DFT results

formula	symmetry	case	theory	remark	theoretical band gap Eg [eV]	measured
BGaP3Sb	P3m1	at the lattice parameters of GaAlBP3	DFT-PBE	-	0.00	-
N4VW3	P-6m2	-	WC	-	0.00	-
N4NbTi3	P4/mmm	-	r2SCAN+D3(BJ)-ATM	-	0.00	-
InAlN2	R3m	-3% biaxial strain in the (0001) plane	DFT-PBEsol	-	0.71	Al0.5In0.5N (alloy, wurtzite, P63mc): optical gap 2.56 eV (film, sputtered on sapphire, degenerate n-type 10^20-10^21 cm-3, Burstein-Moss shifted)
D022 titanium trialuminide	-	(001)-plane biaxial strain: -0.75%	DFT-PBE	-	0.00	unstrained TiAl3 (phase not stated): band gap 0 eV (metallic, no gap)
Ca2PdO3	Immm	-	DFT-PBEsol	doubtful: the gap is so narrow that the bands may be crossed or inverted	0.10	-
zinc-blende CdSe	F-43m	+2.4% biaxial strain in the (001) plane, other dimensions held	PBE+D3(BJ)	-	0.40	unstrained CdSe (zincblende, F-43m): band gap 1.7 eV (300 K)
RbI	Fm-3m	on the lattice of KI	DFT-HSE06	-	5.12	unstrained RbI (rocksalt, Fm-3m): band gap 6.1 eV